Simulation summary

When Li2SiTeO6 in R3 is calculated with mBEEF, the E_form is -2.14 eV per atom. We ran PET-MAD-S 1.6 (machine-learned potential) on Pd2Pb in P63/mmc and found that its incompressibility is 112 GPa. When Y6WO12 in R-3 (4 GPa) is calculated with HSE06, the theoretical direct gap Eg,dir is 4.522 eV and the median optical transition energy is 10.45 eV. When Zr3NbIn2C2 in P3m1 is calculated with r²SCAN, the average DOS within approximately ±0.2 eV of the Fermi level is 0.342 states/eV per atom, the Hill shear modulus is 86.28 GPa, the Young's modulus E in the Hill approximation is 212.7 GPa, the C11 is 244.4 GPa, the C12 is 62.61 GPa and the C13 is 86.16 GPa. When NiGaPb2O6 in R3 is calculated with PBEsol, the average DOS within approximately ±0.2 eV of the Fermi level is 0.323 states/eV per atom, the degree of spin polarisation around EF is 4.12 % and the largest single-site spin moment (m_max) is 1.485 Bohr magnetons. We ran r²SCAN on VSn2 in P6222 and found that its volume is 19.7 A^3/atom. Experimentally, VSn2 (Fddd) has a volume of 20.24 Å³/atom (diffraction). When Mn3Fe2Co2 in R3m (-0.5% biaxial strain parallel to (0001)) is calculated with r²SCAN, the lattice parameter a is 2.413 Å, the c-axis length is 41.87 Å, the crystal density is 9.306 g/cm3, the avg. NN distance rNN is 2.398 Å, the shortest center-to-vertex distance in the Fe coordination polyhedron is 2.379 Å and the maximum distance from Fe to its first-shell neighbors is 2.478 Å. We ran PBEsol on URuGa5 in P4/mmm (+2.4% strain applied along the [001] axis) and found that its lattice parameter a is 4.252 Å, its c-axis length is 6.832 Å, its crystal density is 9.246 g/cm3, its avg. NN distance rNN is 2.647 Å, its shortest center-to-vertex distance in the U coordination polyhedron is 2.958 Å and its maximum distance from U to its first-shell neighbors is 3.416 Å. As measured, unstrained URuGa5 (HoGa5Co type, P4/mmm) has c = 6.8 Å. We ran optB88-vdW on Pb3Cd3S2Se4 in P-3m1 (remark: doubtful: it includes the strain energy of another functional's geometry) and found that its E_form is -0.58 eV per atom. We ran TASK on Sn6Cd2TeSe7 in I4/mmm (on the lattice of Sn6Ge2TeSe7) and found that its theoretical band-gap energy is 0.00 eV. We ran LAK on Ga2S2Te in I41md (-0.5% uniaxial strain along [100]) and found that its orientationally averaged effective hole mass (harmonic average) is 1.680 m0. We ran HSE06 on RbNaMgCdBi2 in Pmm2 and found that its volume is 34.3 A^3/atom. We ran PBEsol on TiCoNi2 in P4/mmm and found that its speed of sound (longitudinal, polycrystalline) is 6.655 km s⁻¹, its polycrystalline transverse sound velocity is 3.691 km s⁻¹ and its Debye temperature (elastic) is 547.9 K. When HfNbCoSi2 in C2/m (-1.5% biaxial strain parallel to (010)) is calculated with r²SCAN, the average DOS within approximately ±0.2 eV of the Fermi level is 0.518 states/eV per atom, the strain energy is 6.730 meV/atom and the average of the two in-plane principal stresses (tension taken as positive) is -5.119 GPa. When Ti2CN in C2/m (+3% strain applied along the [100] axis) is calculated with CHGNet 0.3.0 (machine-learned potential), the strain energy is 6.049 meV/atom and the σ_uniaxial (tensile > 0) is 6.710 GPa. When TiBi2RuO6 in R3 is calculated with optPBE-vdW, the effective mass of electrons is 0.43 m0.